compound & symmetry & system & method & atomic volume [Å^3/atom] & experiment \\
\hline
CuInSeS & P$\bar{4}$ & periodic 2/2 multilayer & SevenNet-0 (machine-learned potential) & 23 & - \\
L12 TiPt$_3$ & - & - & DFT (r2SCAN) & 15 & volume 14.80 Å³/atom (diffraction) \\
YSiGe & P6/mmm & periodic 3/3 multilayer & PET-OMAD-S (machine-learned potential) & 20 & - \\
HfFeIr$_2$Co$_2$Al$_2$ & P$\bar{4}$m2 & - & DFT-PBEsol & 13 & - \\
NiAs-type MgTe & P6$_3$/mmc & - & DFT-PBEsol & 26 & MgTe (P63mc): volume 32.42 Å³/atom (diffraction) \\
RbZnAs & P6$_3$/mmc & - & DFT (LDA) & 26 & - \\
RbCsKCu3P2 & R-3m, no. 166 & periodic 2/2 multilayer & PET-OMat-S+D3(BJ) (machine-learned potential) & 25 & - \\
Ir$_2$Sn$_2$SeS & Pc & periodic 2/2 multilayer & PET-OMat-S (machine-learned potential) & 20 & - \\
Fe$_6$ScAlN & P4/mmm & periodic 2/2 multilayer & MACE-MPA-0 (machine-learned potential) & 12 & - \\
Pd$_3$CuAgSb & Pmma & periodic 2/2 multilayer & hybrid DFT (HSE06) & 16 & - \\
Ta$_2$Zn$_3$Pt$_3$ & Pmm2 & periodic 1/1 multilayer & hybrid DFT (HSE06) & 16 & - \\
HfZrCu$_2$Ga$_2$ & P$\bar{6}$m2 & periodic 2/2 multilayer & DFT (r2SCAN) & 16 & - \\